Computed values

When Cu2SiTeS2 (Imm2, no. 44) is calculated with DFT-r2SCAN (remark: with spin-orbit coupling), the energy above competing phases is 31 meV/atom. We ran the study of a defect (r²SCAN, against HSE06's band edges) on a C(i) center in Ag3Ge5P6 (I-43m, no. 217) and found that its defect's formation energy in mid-gap, under the growth that favours it is 3.72 eV and its interstitial's formation energy in mid-gap, from its element is 3.72 eV. We ran G0W0 from r²SCAN (with r²SCAN's spin-orbit coupling added) on B2AsP (I-42d, no. 122) and found that its computed least direct gap by G0W0 with spin-orbit coupling is 2.21 eV and its computed excess of the least direct gap over the band gap by G0W0 with spin-orbit coupling is 0.20 eV. We ran r²SCAN+rVV10 on Ba4In2O (I41/amd) and found that its volume is 33 Å³ per atom. When intermetallic CaMg8Ga4 (I4/mmm, no. 139) is calculated with r²SCAN+rVV10, the net moment is 0.0 μB per atom. When a neutral v(O) center in strontium titanium oxide (Sr3Ti2O6) (I4/mmm, no. 139) (O-rich) is calculated with r²SCAN+rVV10, the defect formation energy is 6.0 eV. When rhodium silicide (Rh5Si3) (Pbam, no. 55) is calculated with DFT-PBEsol, the bulk modulus is 228 GPa. When the (001) surface of SmPt3B (P4mm) is calculated with DFT-r2SCAN, the surface energy is 1.4 J/m². When a neutral v(Cu) center in copper beryllium gallium selenide (CuBeGaSe3) (Cm, no. 8) (Cu-rich) is calculated with DFT-r2SCAN, the defect formation energy is 0.1 eV. When intermetallic ScZr3 (P6_3/mmc, no. 194) is calculated with r²SCAN+rVV10, the volume is 23 Å³ per atom. We ran DFT-HSE06 on MgTe (F-43m) and found that its computed band gap is 3.3 eV. In experiments on it, the band gap is 3.5 eV (quoted in the Experimental column of Table 1). We ran DFT-r2SCAN on a (010)-oriented intermetallic TaZnAl surface (Amm2, no. 38) and found that its surface energy is 2.1 J/m². We ran r²SCAN+D4 on Li4OBr2 (I4/mmm, no. 139) and found that its energy of formation is -1.8 eV per atom. When nickel molybdenum nitride (NiMo17N36) (R3m, no. 160) is calculated with DFT-r2SCAN, the largest atomic moment is 1.50 μB, the magnetisation is 0.00 T and the lead of parallel spins over the best other order is -4 meV per magnetic atom. When RbCdCl3 (Pnma) is calculated with r²SCAN+rVV10, the volume is 27 Å³ per atom. When it is measured, the volume is 26.90 Å³/atom (diffraction). When bismuth indium oxide (BiInO4) (Cmmm, no. 65) is calculated with DFT-HSE06, the computed least direct gap is 0.73 eV.